Computed values

## orthorhombic Mn1 O6 Pt3 [Cmmm, no. 65]
DFT-PBEsol results
remark: not the ground state
v_L (polycrystal): 5.301 km s⁻¹
polycrystalline transverse sound velocity: 2.474 km s⁻¹
elastic Debye temperature θ_D: 369.9 K

## monoclinic Co3 Fe1 Mn1 Ni3 [C2/m, no. 12], at the lattice parameters of MnFePd3Ni3
DFT-PBEsol results
v_L (polycrystal): 4.675 km s⁻¹
polycrystalline transverse sound velocity: 2.724 km s⁻¹
elastic Debye temperature θ_D: 387.2 K

## cubic Al1 Au2 Mg1 [Fm-3m, no. 225]
PET-OMAD-S (machine-learned potential) results
v_L (polycrystal): 3.501 km s⁻¹
polycrystalline transverse sound velocity: 1.484 km s⁻¹
elastic Debye temperature θ_D: 196.3 K

## monoclinic Co2 Mn2 Ni1 Pd1 Pt2 [C2/m, no. 12]
DFT-r2SCAN results
v_L (polycrystal): 4.879 km s⁻¹
polycrystalline transverse sound velocity: 2.589 km s⁻¹
elastic Debye temperature θ_D: 361.1 K

## cubic Pd12 Ta1 [Im-3, no. 204]
EAM (force field) results
v_L (polycrystal): 4.442 km s⁻¹
polycrystalline transverse sound velocity: 1.851 km s⁻¹
elastic Debye temperature θ_D: 247.6 K

## cubic Ga1 Ir2 Zn1 [Fm-3m, no. 225]
PET-MAD-S 1.6 (machine-learned potential) results
v_L (polycrystal): 4.767 km s⁻¹
polycrystalline transverse sound velocity: 2.573 km s⁻¹
elastic Debye temperature θ_D: 359.0 K

## cubic Cu3 V1 [Pm-3m, no. 221]
DFT-HSE06 results
remark: doubtful
v_L (polycrystal): 4.798 km s⁻¹
polycrystalline transverse sound velocity: 2.455 km s⁻¹
elastic Debye temperature θ_D: 345.7 K

## tetragonal Al1 In1 Ir4 Mn2 [P4/mmm, no. 123]
DFT-r2SCAN results
v_L (polycrystal): 4.905 km s⁻¹
polycrystalline transverse sound velocity: 2.592 km s⁻¹
elastic Debye temperature θ_D: 353.4 K

## L12 LaSn3 [Pm-3m]
MACE-MPA-0 (machine-learned potential) results
v_L (polycrystal): 3.319 km s⁻¹
polycrystalline transverse sound velocity: 1.746 km s⁻¹
elastic Debye temperature θ_D: 192.3 K
measured: Debye temperature 205 K (calorimetric, experimental value quoted from Bucher et al.)

## cubic Mg1 Se4 Zn3 [P-43m, no. 215]
PET-MAD-S 1.6+D3(BJ) (machine-learned potential) results
v_L (polycrystal): 4.433 km s⁻¹
polycrystalline transverse sound velocity: 2.337 km s⁻¹
elastic Debye temperature θ_D: 272.8 K

## cubic Cd1 Ni7 [Fm-3m, no. 225]
DFT-r2SCAN results
remark: doubtful
v_L (polycrystal): 5.635 km s⁻¹
polycrystalline transverse sound velocity: 2.974 km s⁻¹
elastic Debye temperature θ_D: 437.3 K

## cubic Ni3 Pd1 S4 [P-43m, no. 215]
PET-OMat-S (machine-learned potential) results
v_L (polycrystal): 3.970 km s⁻¹
polycrystalline transverse sound velocity: 2.145 km s⁻¹
elastic Debye temperature θ_D: 279.1 K

## cubic Al1 Pt1 Tc1 Ti1 [F-43m, no. 216]
DFT-PBEsol results
v_L (polycrystal): 5.962 km s⁻¹
polycrystalline transverse sound velocity: 3.320 km s⁻¹
elastic Debye temperature θ_D: 454.8 K

## cubic nickel orthotitanate [Fd-3m, no. 227]
MACE-MPA-0 (machine-learned potential) results
v_L (polycrystal): 7.241 km s⁻¹
polycrystalline transverse sound velocity: 3.797 km s⁻¹
elastic Debye temperature θ_D: 573.5 K

## cubic Cu4 Mg1 Y1 [F-43m, no. 216]
PET-MAD-S 1.6 (machine-learned potential) results
v_L (polycrystal): 4.537 km s⁻¹
polycrystalline transverse sound velocity: 2.380 km s⁻¹
elastic Debye temperature θ_D: 319.2 K

## cubic gallium(III) phosphide [Pa-3, no. 205], at the lattice parameters of GaAs
DFT-PBEsol results
v_L (polycrystal): 5.127 km s⁻¹
polycrystalline transverse sound velocity: 3.401 km s⁻¹
elastic Debye temperature θ_D: 402.8 K
measured: unstrained GaP (F-43m): longitudinal speed of sound 6.32 km/s (298 K), transverse speed of sound 3.75 km/s; unstrained GaP (sphalerite, F-43m): Debye temperature 446 K